crystal & space group & system & theory & remark & result & experiment \\
\hline
rutile MnF$_2$ & P4$_2$/mnm & under biaxial strain of +3.6% in the (001) plane & GGA-PBEsol & not the ground state; doubtful & minimum optical phonon frequency ω$_{min}$ at the Γ point (imaginary modes negative) 67.97 cm^-1 & - \\
FeCoO4 & - & sheet & GGA-PBE & - & average DOS within approximately ±0.2 eV of the Fermi level 0.581 states/eV per atom; spin polarization near the Fermi level -92.81 %; largest local spin magnetic moment μ$_{spin}$ 2.064 μ_B & - \\
wurtzite BN & - & uniaxially strained by +1.2% along [1$\bar{1}$00] & GGA-PBE & - & theoretical VBM–CBM gap 5.2 eV & unstrained BN (phase not stated): band gap 6.4 eV (300 K, indirect) \\
L12 HfAl$_3$ & - & - & DFT-LDA & doubtful & average band velocity magnitude at E$_F$ 7.664 10⁵ m/s & - \\
ordered Hf$_{0.5}$Ti$_{0.5}$Se$_2$ & I$\bar{4}$m2 & at a pressure of 5 GPa & GGA-PBEsol & - & average DOS within approximately ±0.2 eV of the Fermi level 0.329 states/eV per atom & - \\
cubic Sr$_2$ZnMoO$_6$ & - & uniaxially strained by -1% along [001] & DFT-LDA & - & V/N 12 Å³ per atom & unstrained Sr2ZnMoO6 (I4/m): volume 12.46 Å³/atom (diffraction) \\
Ba$_{10}$InAl$_{10}$Sb & Pmm2 & - & GGA-PBE & doubtful: it includes the strain energy of another functional's geometry & heat of formation -0.5 eV per atom & - \\
AgH$_4$SbO$_4$ & P2/m & - & LAK & - & theoretical lowest direct band-gap energy E$_{dir}$ 1.555 eV & - \\
ordered BeZnS$_{0.5}$Te$_{1.5}$ & Cm & under biaxial strain of +3% in the (001) plane & HSE06@PBE & - & theoretical lowest direct band-gap energy E$_{dir}$ 1.952 eV & - \\
GdPd$_3$Ga$_2$ & P6/mmm & - & PBE+U & - & unit cell dimension a 9.664 Å; length of lattice vector c 4.096 Å & - \\
Ta6NbC7 & R-3m & at 12 GPa & r²SCAN & - & V/N 11 Å³ per atom & - \\
TaVRu$_2$ & P4/mmm & under biaxial strain of -1.5% in the (001) plane & r²SCAN & - & theoretical VBM–CBM gap 0.0 eV & - \\
Mn$_3$Co$_2$Ni & Cmmm & - & GGA-PBEsol & - & heat of formation 0.0 eV per atom & - \\
ordered PbHf$_{0.5}$Ti$_{0.5}$O$_3$ & I4/m & under biaxial strain of -1.6% in the (001) plane & GGA-PBEsol & - & unit cell dimension a 5.547 Å; length of lattice vector c 8.182 Å; D$_{calc}$ 9.717 g/cm3; avg. NN distance r$_{NN}$ 2.095 Å; shortest bond length from Hf to its first coordination sphere 2.047 Å; longest Hf bond length in the first coordination shell 2.088 Å & - \\
MoV3O8 & Cm & at 6 GPa & vdW-DF-C09 & - & V/N 11 Å³ per atom & - \\
AlBN$_2$ & P$\bar{4}$m2 & under biaxial strain of -1.2% in the (001) plane & DFT-LDA & without LO-TO splitting & highest optical phonon frequency at Γ 969 cm^-1 & - \\
RbSnBr$_3$ & Pm$\bar{3}$m & under biaxial strain of -0.5% in the (111) plane & PBE+D3(BJ)+SOC & doubtful: the gap is so narrow that the bands may be inverted & harmonic average of the effective mass of holes over crystal directions 0.043 m_e & - \\
BaLi2S2 & P-3m1 & - & PET-OMAD-S+D3(BJ) (machine-learned potential) & - & V/N 21 Å³ per atom & - \\
ceria (CeO$_2$) & - & under biaxial strain of +1% in the (111) plane & GGA-PBEsol & - & strain energy E$_s$ 1.767 meV/atom; average in-plane normal stress (+ tensile, − compressive) 2.406 GPa & - \\
Fe$_3$Ni$_5$Zn$_2$ & P4/mmm & - & PET-OMat-S (machine-learned potential) & - & minimum optical phonon frequency ω$_{min}$ at the Γ point (imaginary modes negative) 65.59 cm^-1 & - \\
beta-AgI & - & - & GFN1-xTB (tight binding) & - & V/N 36 Å³ per atom & volume 34.03 Å³/atom (diffraction) \\
orthorhombic NiGe & Pnma & -0.75% biaxial strain in the (001) plane & PET-OMAD-S (machine-learned potential) & - & V/N 13 Å³ per atom & unstrained NiGe (Pnma): volume 13.40 Å³/atom (diffraction) \\
MnFe & Pm$\bar{3}$m & - & r²SCAN & - & C$_{12}$ 95.84 GPa; C$_{44}$ 44.94 GPa; largest local spin magnetic moment μ$_{spin}$ 3.294 μ_B; ν$_{VRH}$ 0.339; longitudinal acoustic velocity (polycrystalline average) 4.911 km s⁻¹; polycrystalline transverse sound velocity 2.422 km s⁻¹ & - \\
CdHgS2 & P3m1 & +2.4% biaxial strain in the (10-10) plane, other dimensions held & Stillinger-Weber (force field) & without LO-TO splitting & highest optical phonon frequency at Γ 356 cm^-1 & - \\
ordered AlAs$_{0.75}$Sb$_{0.25}$ & Pmm2 & - & GGA-PBE & without LO-TO splitting & highest optical phonon frequency at Γ 365 cm^-1 & - \\
Mg3Zn2O5 & R-3m & -4.5% biaxial strain in the (0001) plane & GGA-PBE & - & unit cell dimension a 2.895 Å; length of lattice vector c 37.97 Å; D$_{calc}$ 5.129 g/cm3; avg. NN distance r$_{NN}$ 2.088 Å; shortest bond length from O to its first coordination sphere 2.068 Å; longest O bond length in the first coordination shell 2.129 Å & - \\
Ti$_4$Ru$_5$Ni & P4/mmm & (110) in-plane biaxial strain of -1.5%, no out-of-plane cell relaxation & GGA-PBEsol & - & avg. NN distance r$_{NN}$ 2.556 Å; shortest bond length from Ru to its first coordination sphere 2.508 Å; longest Ru bond length in the first coordination shell 3.030 Å & - \\
GeSi3 & C2/m & at 4 GPa & Tersoff (force field) & without LO-TO splitting & highest optical phonon frequency at Γ 559 cm^-1 & Si0.75Ge0.25 (diamond-type random alloy, Fd-3m): highest zone-centre phonon 502 cm⁻¹ (film, 300 K, Raman scattering) \\
PbSc$_2$B$_2$Se$_7$ & R32 & - & HSE03 & - & theoretical VBM–CBM gap 2.5 eV & - \\
TiSiO$_4$ & P2 & uniaxially strained by -2.4% along [010] & rigid-ion Morse (force field) & - & strain energy E$_s$ 2.513 meV/atom; stress along the uniaxial loading direction (positive for tension) -2.016 GPa & - \\
L21 MnRh$_2$Ti & - & - & GGA-PBE & - & average DOS within approximately ±0.2 eV of the Fermi level 0.328 states/eV per atom; spin polarization near the Fermi level -16.02 %; largest local spin magnetic moment μ$_{spin}$ 3.774 μ_B & - \\
RuTiS$_4$ & Cmmm & at a pressure of 2.5 GPa & GGA-PBE & - & V/N 18 Å³ per atom & - \\